DFT results

r²SCANh predicts that perovskite TiEuO3 [Pm-3m, no. 221] has an isotropic shear modulus of 122 GPa, a polycrystalline Young's modulus E of 303 GPa, an orientation-averaged Poisson's ratio of 0.249, an elastic stiffness c11 of 373 GPa, an elastic stiffness c12 of 115 GPa and an elastic stiffness c13 of 115 GPa. When TiEuO3 (Pm-3m) is measured, the Young's modulus is 280 GPa (from the resonant ultrasound elastic moduli of Li et al.), the C11 is 307.2 GPa (cubic perovskite, single crystal, 288 K, resonant ultrasound spectroscopy) and the C12 is 107.1 GPa (at 288 K, by resonant ultrasound spectroscopy, on a single crystal).

rev-vdW-DF2 gives B1 RbF an isotropic shear modulus of 14.8 GPa, a polycrystalline Young's modulus E of 38.0 GPa, an orientation-averaged Poisson's ratio of 0.281, an elastic stiffness c11 of 63.6 GPa, an elastic stiffness c12 of 11.6 GPa and an elastic stiffness c13 of 11.6 GPa. Experimentally, RbF (Fm-3m) has a shear modulus of 12.7 GPa, a Young's modulus of 33.35 GPa (NaCl structure, polycrystal, 298 K, Voigt-Reuss-Hill average of single-crystal constants, from single-crystal elastic constants), a Poisson's ratio of 0.276 (298.15 K), a C11 of 57 GPa (rock salt, single crystal) and a C12 of 13.95 GPa (NaCl structure, single crystal, 298 K, adiabatic, ultrasonic).

vdW-DF3-opt2 predicts that spinel Cr2CdSe4 [Fd-3m, no. 227] has an isotropic shear modulus of 24.3 GPa, a polycrystalline Young's modulus E of 65.6 GPa, an orientation-averaged Poisson's ratio of 0.348, an elastic stiffness c11 of 92.6 GPa, an elastic stiffness c12 of 61.5 GPa and an elastic stiffness c13 of 61.5 GPa.

vdW-DF2 gives hemimorphite (Zn4Si2O7(OH)2·H2O) an isotropic shear modulus of 24.0 GPa, a polycrystalline Young's modulus E of 65.2 GPa, an orientation-averaged Poisson's ratio of 0.356, an elastic stiffness c11 of 102 GPa, an elastic stiffness c12 of 74.7 GPa and an elastic stiffness c13 of 47.8 GPa. As measured, Zn4Si2O7(OH)2·H2O (Imm2) has a shear modulus of 27 GPa (hemimorphite, single crystal, 298 K, Voigt-Reuss-Hill average from single-crystal moduli, Brillouin spectroscopy) and a Poisson's ratio of 0.345 (single crystal, Brillouin scattering).

BEEF-vdW predicts that karrooite (MgTi2O5) [Cmcm] has an isotropic shear modulus of 71.4 GPa, a polycrystalline Young's modulus E of 186 GPa, an orientation-averaged Poisson's ratio of 0.301, an elastic stiffness c11 of 292 GPa, an elastic stiffness c12 of 142 GPa and an elastic stiffness c13 of 99.2 GPa. As measured, it has a Young's modulus of 250 GPa (298 K).

r²SCAN0 gives CsCl-type TmCd [Pm-3m] an isotropic shear modulus of 39.8 GPa, a polycrystalline Young's modulus E of 100 GPa, an orientation-averaged Poisson's ratio of 0.256, an elastic stiffness c11 of 96.9 GPa, an elastic stiffness c12 of 54.0 GPa and an elastic stiffness c13 of 54.0 GPa.

rev-vdW-DF2 gives cubic PbCsCl3 [Pm-3m, no. 221] an isotropic shear modulus of 10.3 GPa, a polycrystalline Young's modulus E of 27.2 GPa, an orientation-averaged Poisson's ratio of 0.315, an elastic stiffness c11 of 58.0 GPa, an elastic stiffness c12 of 7.8 GPa and an elastic stiffness c13 of 7.8 GPa. In the lab, it shows a shear modulus of 5.67 GPa (cubic perovskite, single crystal, 323 K, isotropic Hill average from single-crystal elastic constants, ultrasonic pulse) and a Poisson's ratio of 0.373 (cubic perovskite, 323 K, Hill average of single-crystal constants, pulse ultrasonic elastic constants).

HSEsol predicts that skutterudite Fe4CeP12 has an isotropic shear modulus of 154 GPa, a polycrystalline Young's modulus E of 358 GPa, an orientation-averaged Poisson's ratio of 0.163, an elastic stiffness c11 of 397 GPa, an elastic stiffness c12 of 67.2 GPa and an elastic stiffness c13 of 67.2 GPa.

BEEF-vdW predicts that rock-salt HfC [Fm-3m] has an isotropic shear modulus of 184 GPa, a polycrystalline Young's modulus E of 440 GPa, an orientation-averaged Poisson's ratio of 0.196, an elastic stiffness c11 of 517 GPa, an elastic stiffness c12 of 104 GPa and an elastic stiffness c13 of 104 GPa. As measured, it has a shear modulus of 193 GPa (B1 NaCl), a Young's modulus of 424.4 GPa (298 K, density 11.94 g/cm3), a Poisson's ratio of 0.18 (cubic), a C11 of 500 GPa and a C12 of 114 GPa (B1 NaCl, 298 K).

rVV10 gives AlSb an isotropic shear modulus of 28.3 GPa, a polycrystalline Young's modulus E of 71.2 GPa, an orientation-averaged Poisson's ratio of 0.259, an elastic stiffness c11 of 75.3 GPa, an elastic stiffness c12 of 36.1 GPa and an elastic stiffness c13 of 36.1 GPa. Measurements on it find a shear modulus of 33 GPa (polycrystal, 298 K), a Young's modulus of 79.4 GPa (zincblende, isotropic polycrystal average), a Poisson's ratio of 0.33 (zincblende), a C11 of 89.4 GPa (300 K) and a C12 of 44.27 GPa (single crystal, 300 K).

r²SCAN gives ε-FeSi an isotropic shear modulus of 135 GPa, a polycrystalline Young's modulus E of 331 GPa, an orientation-averaged Poisson's ratio of 0.224, an elastic stiffness c11 of 371 GPa, an elastic stiffness c12 of 114 GPa and an elastic stiffness c13 of 114 GPa. Experiment gives it a shear modulus of 116.5 GPa (ultrasonic interferometry with synchrotron X-rays), a Young's modulus of 310 GPa, a C11 of 346.3 GPa (single crystal, 6.5 K, ultrasonic pulse-echo) and a C12 of 112.9 GPa (single crystal, 292.8 K, ultrasonic pulse-echo).

optB86b-vdW predicts that orthorhombic KCN [Pmmn, no. 59] has an isotropic shear modulus of 6.02 GPa, a polycrystalline Young's modulus E of 16.3 GPa and an orientation-averaged Poisson's ratio of 0.351.

revTPSS predicts that kagome metal Bi5Ti3Cs has an isotropic shear modulus of 16.6 GPa, a polycrystalline Young's modulus E of 41.1 GPa, an orientation-averaged Poisson's ratio of 0.237, an elastic stiffness c11 of 90.0 GPa, an elastic stiffness c12 of 35.4 GPa and an elastic stiffness c13 of 11.1 GPa.

RPBE predicts that geikielite (TiMgO3) has an isotropic shear modulus of 78.3 GPa, a polycrystalline Young's modulus E of 199 GPa, an orientation-averaged Poisson's ratio of 0.274, an elastic stiffness c11 of 293 GPa, an elastic stiffness c12 of 120 GPa and an elastic stiffness c13 of 69.3 GPa.

r²SCAN+D3 gives LiF an isotropic shear modulus of 62.2 GPa, a polycrystalline Young's modulus E of 149 GPa, an orientation-averaged Poisson's ratio of 0.197, an elastic stiffness c11 of 152 GPa, an elastic stiffness c12 of 46.6 GPa and an elastic stiffness c13 of 46.6 GPa. In the lab, it shows a shear modulus of 46 GPa (polycrystal, 298 K), a Young's modulus of 91 GPa, a Poisson's ratio of 0.225, a C11 of 114 GPa (single crystal, 298 K, adiabatic) and a C12 of 45.6 GPa (cubic, single crystal, 298 K).

B3LYP gives Ca5(PO4)3F [P63/m] an isotropic shear modulus of 38.9 GPa, a polycrystalline Young's modulus E of 101 GPa, an orientation-averaged Poisson's ratio of 0.298, an elastic stiffness c11 of 130 GPa, an elastic stiffness c12 of 36.1 GPa and an elastic stiffness c13 of 65.8 GPa. Experimentally, it has a shear modulus of 46.6 GPa (fluorapatite), a Young's modulus of 120 GPa (fluorapatite, mineral, ultrasonic), a Poisson's ratio of 0.28 (apatite, powder, natural mineral, isotropic compact, extrapolated from high pressure to full density, ultrasonic wave propagation), a C11 of 150.5 GPa (fluorapatite, single crystal, 298 K, natural Durango crystal, adiabatic, ultrasonic pulse superposition), a C12 of 46 GPa (fluorapatite, 298 K) and a C13 of 57.5 GPa (fluorapatite, single crystal, 298 K, natural crystal, ultrasonic pulse superposition).